PbSi5Ge4C2 (Cm), +1% biaxial strain in the (001) plane by GGA-PBEsol -> volume 18.8 Å³ per atom
rock-salt PbSe, -0.8% biaxial strain in the (110) plane by GFN1-xTB (tight binding) -> volume 25.7 Å³ per atom [expt.: unstrained PbSe (Fm-3m): volume = 28.71 Å³/atom (diffraction)]
trigonal TaZrC (No. 156) by MACE-MPA-0 (machine-learned potential) -> volume 15.1 Å³ per atom
monoclinic ZrSi7C8 (No. 6) by r²SCAN -> volume 11.0 Å³ per atom
SnSi5 (P3m1) by r²SCAN -> volume 22.4 Å³ per atom
beta-CuGaO2 by GGA-PBE -> volume 12.3 Å³ per atom [expt.: volume = 11.90 Å³/atom (293 K, diffraction)]
rhombohedral Si2CSn (No. 160), at 2 GPa by rev-vdW-DF2 -> volume 16.5 Å³ per atom
Ge5SiN8 (Pm), +1.5% uniaxial strain along [010] by GGA-PBE -> volume 12.4 Å³ per atom
Ga3AlAs4 (Pmm2), -2% biaxial strain in the (100) plane by PET-OMAD-S (machine-learned potential) -> volume 22.2 Å³ per atom
zinc-blende SiGe (No. 216), +1.6% biaxial strain in the (110) plane by WC -> volume 22.0 Å³ per atom
hexagonal Li2Fe3TeO8 (No. 186) by MACE-MPA-0 (machine-learned potential) -> volume 11.2 Å³ per atom
rhombohedral ScLa2InO6 (No. 146) by MACE-MPA-0 (machine-learned potential) -> volume 14.3 Å³ per atom
InNaO (P4/mmm) by GGA-PBEsol -> volume 16.6 Å³ per atom
monoclinic NbCo4Ni3Si4 (No. 6) by GGA-PBE -> volume 11.6 Å³ per atom
monoclinic Ge2CO6 (No. 5) by GGA-PBEsol -> volume 11.1 Å³ per atom
orthorhombic AuSn8Sb (No. 21), +1.5% biaxial strain in the (010) plane by GGA-PBEsol -> volume 26.7 Å³ per atom